First-principles data

formula & symmetry & case & experiment & theory & remark & net magnetic moment μ [Bohr magnetons per atom] \\
\hline
Cu2MnS3SeSi & No. 8 & - & - & rSCAN & - & 0.62 \\
FeGaIr2PdTi2Zn & No. 24 & -1.2% uniaxial strain parallel to [100] & - & DFT (PBEsol) & - & 0.04 \\
BaYb2NiO5 & Immm & +0.75% uniaxial strain along [001] & - & DFT (r2SCAN) & 4f moments left out & 0.22 \\
Ta4V5 & No. 164 & in the Ta4Nb5 lattice & - & HSE12s & - & 1.17 \\
CoF6Ga & No. 148 & - & - & DFT (PBEsol) & - & 0.50 \\
double perovskite La2LiO6Ru & - & +2.4% (001) biaxial strain & - & WC & - & 0.30 \\
paramontroseite VO2 & Pnma & - & - & DFT (PBEsol) & - & 0.33 \\
Cs2I6NaV & No. 164 & +3% [1-100]/[0001] shear strain & - & hybrid DFT (HSE06) & - & 0.20 \\
O6RuSr2Zr & No. 87 & - & - & TM & - & 0.20 \\
La2Co2O5 & Pbam & - & - & hybrid DFT (HSE06) & - & 0.67 \\
Cl4MgMn & No. 10 & - & - & DFT-LDA & - & 0.83 \\
FeSn & P6/mmm & - & - & DFT-LDA & - & 0.70 \\
Ta2Fe3Co & R-3m & spins up-up-down & - & MVS & - & 0.32 \\
Cr2NiCu & P4/mmm & - & - & HSE12 & doubtful: it relaxed to a cell whose proportions differ from the given one's by over 8% & 0.00 \\
CoNi7 & No. 225 & - & - & r²SCAN+rVV10 & - & 0.89 \\
FeMn4Pd3 & No. 47 & in the Mn4FeNi3 lattice & - & DFT (PBEsol) & - & 1.94 \\
PuRu2 & P63/mmc & - & - & PBEsol+SOC & - & 1.23 \\
FeTlO3 & R-3 & +0.75% shear strain between [1-100] and [11-20] & - & DFT (r2SCAN) & - & 0.00 \\
MnPd2Sn & No. 225 & - & saturation moment per atom 1.06 μB (L21, spontaneous magnetisation at 4.2 or 5 K) & HSE12s & - & 1.17 \\
GdNiSi & No. 109 & - & - & DFT (r2SCAN) & - & 2.43 \\
L12 Co3Ti & - & +1.5% (110) biaxial strain & - & DFT (PBEsol) & - & 0.68 \\
NaCrSe2 & P-3m1 & - & NaCrSe2 (R-3m): saturation moment per atom 0.75 μB (single crystal, in a saturating field, 2 K, SQUID magnetometry) & MGGAC & - & 0.75 \\
GaRuU & No. 189 & - & - & DFT (PBEsol) & - & 0.48 \\
CeCo2Al3 & P6/mmm & - & - & DFT-LDA & - & 0.00 \\
Co3RuAg6Cu6 & Pm & - & - & hybrid DFT (HSE06) & - & 0.50 \\
DyGa4InIr & No. 123 & - & - & DFT (PBEsol) & - & 0.66 \\
H2MnO2 & No. 12 & -3% (001) biaxial strain & - & rev-vdW-DF2 & - & 0.00 \\
Co4NbTi5 & No. 123 & - & - & TPSS & - & 0.33 \\
Eu4OSb2 & No. 139 & +2.4% (001) biaxial strain & - & DFT (r2SCAN) & - & 4.00 \\
S3Se3V2Zn2 & No. 6 & - & - & DFT (r2SCAN) & - & 0.21 \\
CoCu4Ni5 & No. 123 & - & - & DFT-LDA & - & 0.29 \\
Co3Fe8Ni3Pt2 & No. 38 & -0.8% (100) biaxial strain & - & DFT (PBEsol) & - & 1.75 \\